{"compound": "MgZn2-type CaCd2", "method": "r2SCAN", "atomic volume [A^3/atom]": 24.9}
{"compound": "cubic ordered NaBr0.25Cl0.75", "space_group": "Pm-3m, No. 221", "method": "PBEsol", "atomic volume [A^3/atom]": 23.2}
{"compound": "tetragonal FeCo2Pt5Ni2", "space_group": "P4/mmm, No. 123", "method": "SevenNet-l3i5 (machine-learned potential)", "atomic volume [A^3/atom]": 13.2}
{"compound": "orthorhombic Zn6Te5Se", "space_group": "I222, No. 23", "method": "SevenNet-l3i5 (machine-learned potential)", "atomic volume [A^3/atom]": 25.8}
{"compound": "tetragonal Hf3Au5", "space_group": "P4/mmm, No. 123", "method": "r2SCAN", "atomic volume [A^3/atom]": 18.6}
{"compound": "hexagonal LaRu", "space_group": "P6_3/mmc, No. 194", "method": "r2SCAN", "atomic volume [A^3/atom]": 25.5}
{"compound": "orthorhombic Zr2SbO2", "space_group": "Fmmm, No. 69", "method": "r2SCAN", "atomic volume [A^3/atom]": 15.8}
{"compound": "monoclinic FeNb2S6", "space_group": "Cm, No. 8", "method": "PET-OMat-S+D3(BJ) (machine-learned potential)", "atomic volume [A^3/atom]": 17.4}
{"compound": "orthorhombic TeO2", "space_group": "Pmc2_1, No. 26", "experiment": "TeO2 (P41212): volume 14.66 Å³/atom (diffraction)", "method": "rev-vdW-DF2", "atomic volume [A^3/atom]": 15.0}
{"compound": "PbRuO3", "space_group": "P63mc", "method": "PBEsol", "atomic volume [A^3/atom]": 14.7}
{"compound": "cubic Rb2LiAlH6", "space_group": "Fm-3m, No. 225", "method": "MACE-MPA-0 (machine-learned potential)", "atomic volume [A^3/atom]": 13.4}
{"compound": "orthorhombic CaCrO4", "space_group": "Imma, No. 74", "experiment": "CaCrO4 (I41/amd): volume 13.89 Å³/atom (diffraction)", "method": "CHGNet 0.3.0 (machine-learned potential)", "atomic volume [A^3/atom]": 15.0}
{"compound": "Hf4Cu4Ge2Si2BiSb3", "space_group": "Fmm2", "method": "PET-OMat-S (machine-learned potential)", "atomic volume [A^3/atom]": 18.7}
{"compound": "rhombohedral Mn3Cr4Fe3CoSi5", "space_group": "R3m, No. 160", "method": "PBEsol", "remark": "doubtful", "atomic volume [A^3/atom]": 10.9}
{"compound": "FeSbSe", "space_group": "P21/c", "method": "PBEsol", "atomic volume [A^3/atom]": 17.5}
{"compound": "monoclinic Zn2SnGeP4", "space_group": "Pm, No. 6", "method": "PET-OMAD-S (machine-learned potential)", "atomic volume [A^3/atom]": 21.0}
{"compound": "monoclinic NiAgSe3", "space_group": "C2/m, No. 12", "method": "r2SCAN", "atomic volume [A^3/atom]": 20.0}
{"compound": "monoclinic MgRuGa2", "space_group": "P2_1/c, No. 14", "method": "PBEsol", "atomic volume [A^3/atom]": 16.2}
{"compound": "triclinic In6Ga2PNAs6", "space_group": "P1, No. 1", "method": "PBEsol", "atomic volume [A^3/atom]": 24.6}
{"compound": "tetragonal Mn4Al4Si3Ge", "space_group": "I4mm, No. 107", "method": "PBEsol", "atomic volume [A^3/atom]": 13.8}
{"compound": "PuZn2", "space_group": "Fd-3m", "experiment": "volume 19.47 Å³/atom (diffraction)", "method": "PBEsol", "atomic volume [A^3/atom]": 17.7}
{"compound": "orthorhombic ZrMnP", "space_group": "Pnma, No. 62", "method": "PBEsol", "atomic volume [A^3/atom]": 14.1}
{"compound": "Pd2CdIn5", "space_group": "Amm2", "method": "PET-OMat-S (machine-learned potential)", "atomic volume [A^3/atom]": 22.3}
{"compound": "rhombohedral La2YGa6", "space_group": "R-3m, No. 166", "method": "BEEF-vdW", "atomic volume [A^3/atom]": 23.3}
{"compound": "Mg3ZnC4N8", "space_group": "C2", "method": "PBEsol", "atomic volume [A^3/atom]": 13.6}
{"compound": "hexagonal NbNi3", "space_group": "P6_3/mmc, No. 194", "experiment": "NbNi3 (Pmmn): volume 12.44 Å³/atom (diffraction)", "method": "HSE06", "atomic volume [A^3/atom]": 11.9}
{"compound": "CsBrF6", "space_group": "R-3m", "experiment": "CsBrF6 (R-3): volume 17.48 Å³/atom (diffraction)", "method": "PBEsol", "atomic volume [A^3/atom]": 18.8}
{"compound": "orthorhombic Au3Cu2", "space_group": "Immm, No. 71", "method": "SevenNet-0 (machine-learned potential)", "remark": "doubtful: it relaxed to a cell whose proportions differ from the given one's by over 8%", "atomic volume [A^3/atom]": 15.7}
{"compound": "Y7Ni2TeSe", "space_group": "Imm2", "method": "HSE06", "atomic volume [A^3/atom]": 25.6}
{"compound": "tetragonal CsCuF3", "space_group": "I4/mcm, No. 140", "method": "r2SCAN", "atomic volume [A^3/atom]": 16.4}
{"compound": "hexagonal Ti3Cu2In3", "space_group": "P-62m, No. 189", "method": "r2SCAN", "atomic volume [A^3/atom]": 17.2}
{"compound": "tetragonal TiNbZn6", "space_group": "P4/mmm, No. 123", "method": "PBEsol", "atomic volume [A^3/atom]": 14.4}